ThCoSi3 (I4mm) by DFT-r2SCAN => cell volume per atom 16.3 A^3/atom
zincblende aluminum phosphide by PET-OMAD-S (machine-learned potential) => cell volume per atom 20.5 A^3/atom
ordered PdSi0.25Ge0.75 (I4mm) by PET-OMAD-S (machine-learned potential) => cell volume per atom 15.0 A^3/atom
Ga4AlSb2As3 (Cm) by optB88-vdW => cell volume per atom 26.5 A^3/atom
Ga3P2As (I-4m2) by PET-OMat-S (machine-learned potential) => cell volume per atom 21.8 A^3/atom
cubic SrTiO3 (Pm-3m) by PBE+U => cell volume per atom 12.4 A^3/atom [experiment: volume 11.91 Å³/atom (diffraction)]
aluminum indium gallium nitride (Al2InGa9N12) (P31m) by PET-OMat-S+D3(BJ) (machine-learned potential) => cell volume per atom 11.6 A^3/atom
Ni-Cu compound Ni3Cu (I4/mmm) by PET-OMat-S (machine-learned potential) => cell volume per atom 11.0 A^3/atom
barium lead hafnium oxide (BaPbHf2O6) (Amm2) by MACE-MPA-0 (machine-learned potential) => cell volume per atom 14.8 A^3/atom
ordered Hf0.5Ti0.5O2 (Cmmm) by SevenNet-0+D3(BJ) (machine-learned potential) => cell volume per atom 11.5 A^3/atom
cubic perovskite barium ruthenate (Pm-3m) by DFT-PBE => cell volume per atom 13.2 A^3/atom [experiment: BaRuO3 (R-3m): volume 13.78 Å³/atom (diffraction)]
Ga3In2AsSb4 (Cm) by PET-OMat-S (machine-learned potential) => cell volume per atom 31.1 A^3/atom
barium zirconium titanium oxide (Ba2ZrTiO6) (Fm-3m) by DFT-PBE => cell volume per atom 14.0 A^3/atom
barium silver zirconium oxide (BaAg2ZrO4) (C2/m) by DFT-PBEsol => cell volume per atom 17.8 A^3/atom
titanium molybdenum nitride (TiMoN2) (P-6m2) by PET-MAD-S 1.6 (machine-learned potential) => cell volume per atom 9.6 A^3/atom
ordered W0.5Mo0.5O3 (Pm) by vdW-DF-C09 => cell volume per atom 12.3 A^3/atom
zincblende germanium carbide (F-43m) by DFT (LDA) => cell volume per atom 11.7 A^3/atom
SrCaPb2Ti4O12 (I4/mmm) by DFT-PBE => cell volume per atom 12.2 A^3/atom
HfZr2NbTi4Si8 (Pmm2) by DFT-PBE => cell volume per atom 16.0 A^3/atom
ordered ZnS0.5Se0.5 (P3m1) by DFT-r2SCAN => cell volume per atom 21.1 A^3/atom
Ga5PN2As2 (Cm) by DFT-PBE => cell volume per atom 18.2 A^3/atom
Nb2Ti2CN3 (I4/mmm) by MACE-MPA-0 (machine-learned potential) => cell volume per atom 10.3 A^3/atom
ε-tantalum nitride (P-62m) by DFT-PBEsol => cell volume per atom 11.2 A^3/atom [experiment: volume 11.34 Å³/atom (diffraction)]
LaB2O4Br (P-1) by MACE-MPA-0 (machine-learned potential) => cell volume per atom 14.5 A^3/atom
PbSiGe2 (Cm) by DFT (LDA) => cell volume per atom 24.5 A^3/atom
Mg3AsSb (Pmm2) by SevenNet-0 (machine-learned potential) => cell volume per atom 26.8 A^3/atom
SiGeN2O (P21) by DFT (LDA) => cell volume per atom 12.6 A^3/atom
titanium dioxide (TiO2) (Pnma) by DFT-PBEsol => cell volume per atom 16.5 A^3/atom [experiment: TiO2 (P42/mnm): volume 10.40 Å³/atom (diffraction)]
TiTaCo2Si2 (Pmn21) by MACE-MPA-0 (machine-learned potential) => cell volume per atom 13.2 A^3/atom
yttrium scandium indium nitride (YScInN3) (P3m1) by DFT-PBE => cell volume per atom 13.1 A^3/atom
geikielite (magnesium titanate) by DFT (LDA) => cell volume per atom 10.0 A^3/atom [experiment: volume 10.25 Å³/atom (diffraction)]
tantalum niobium nitride (TaNbN) (P31m) by DFT-r2SCAN => cell volume per atom 13.4 A^3/atom